At the GFN1-xTB (tight binding) level, orthorhombic ordered Si0.5Ge0.5 in #69 (under 1 GPa) (remark: without LO-TO splitting) shows a top zone-centre optical mode of 455 cm-1. As measured, Si0.5Ge0.5 (diamond-type random alloy, Fd-3m) has a highest zone-centre phonon of 490 cm⁻¹ (film, 300 K, Raman scattering). At the N12 level, orthorhombic cesium rubidium palladium chloride (CsRbPdCl4) in #47 shows a lowest zone-center optical phonon frequency (negative if imaginary) of 46.94 cm-1, an average high-frequency dielectric constant of 2.505 and a long-wavelength index of refraction (isotropic average) of 1.583.